DFT results

When InGa2YN4 (space group P3m1) is calculated with r2SCAN (remark: doubtful), the mean clamped-ion dielectric constant is 6.442.
We ran PBE on wurtzite GaN and found that its mean clamped-ion dielectric constant is 5.767 and its static refractive index n(0) averaged over directions is 2.401. As measured, it has an electronic permittivity of 5.35 (hexagonal, 298 K) and a refractive index of 2.33.
When NaCl-type NaBr is calculated with PBEsol, the mean clamped-ion dielectric constant is 2.933, the static refractive index n(0) averaged over directions is 1.713 and the linear birefringence (e-ray index minus o-ray index) is 0.000. As measured, NaBr (Fm-3m) has an electronic permittivity of 2.62 (NaCl type) and a refractive index of 1.642 (at 589 nm).
We ran LDA on NaLiS2 (space group P63/mmc) (remark: doubtful) and found that its mean clamped-ion dielectric constant is 4.797.
When perovskite BaZrS3 (space group Pnma) (+3% (100) biaxial strain, out-of-plane dimension fixed) is calculated with PBEsol (remark: doubtful), the mean clamped-ion dielectric constant is 7.721 and the static refractive index n(0) averaged over directions is 2.779.
When HfO2 (space group P42/nmc) ((001) plane strained biaxially by +1%) is calculated with LDA, the mean clamped-ion dielectric constant is 5.052. In experiments on unstrained HfO2 (phase not stated), the electronic permittivity is 4 (refractive index squared).
When Sr2ZnN2 (space group I4/mmm) (+1% biaxial strain in the (100) plane) is calculated with PBEsol (remark: doubtful), the mean clamped-ion dielectric constant is 6.435 and the static refractive index n(0) averaged over directions is 2.537.
When K4CdP2 (space group R-3m) (+1.6% uniaxial strain along [11-20]) is calculated with PBEsol (remark: doubtful), the mean clamped-ion dielectric constant is 4.982 and the static refractive index n(0) averaged over directions is 2.232.
When Ba2BiTaO6 (space group Pmm2) is calculated with PBEsol, the mean clamped-ion dielectric constant is 4.838 and the static refractive index n(0) averaged over directions is 2.200.
We ran PBE on rock-salt CsCl (space group Fm-3m) and found that its mean clamped-ion dielectric constant is 2.366, its static refractive index n(0) averaged over directions is 1.538 and its linear birefringence (e-ray index minus o-ray index) is 0.000. In experiments on CsCl (Fm-3m), the refractive index is 1.534 (B1, at 589 nm, high-temperature form). In experiments on CsCl (Pm-3m), the electronic permittivity is 2.67.
We ran PBEsol on GaAlAs2 (space group P-4m2) (remark: doubtful) and found that its mean clamped-ion dielectric constant is 11.78 and its static refractive index n(0) averaged over directions is 3.433.
We ran PBEsol on Sr2ZrTiO6 (space group I4/m) (+0.5% uniaxial strain along [001]) and found that its mean clamped-ion dielectric constant is 5.376, its static refractive index n(0) averaged over directions is 2.318 and its linear birefringence (e-ray index minus o-ray index) is 0.016.
When vacancy-ordered double perovskite Rb2SnBr6 (under an applied pressure of 4 GPa) is calculated with PBEsol (remark: doubtful), the mean clamped-ion dielectric constant is 4.457 and the static refractive index n(0) averaged over directions is 2.111.
We ran PBEsol on Sc3InAl2N6 (space group Cm) ((001) plane strained biaxially by +1.5%) (remark: doubtful) and found that its mean clamped-ion dielectric constant is 8.630 and its static refractive index n(0) averaged over directions is 2.938.
When pyrochlore Yb2Ti2O7 is calculated with PBEsol, the mean clamped-ion dielectric constant is 6.014, the static refractive index n(0) averaged over directions is 2.452 and the linear birefringence (e-ray index minus o-ray index) is 0.000.
We ran AM05 on Ga2AlPAs2 (space group P3m1) (remark: doubtful) and found that its mean clamped-ion dielectric constant is 11.42 and its static refractive index n(0) averaged over directions is 3.379.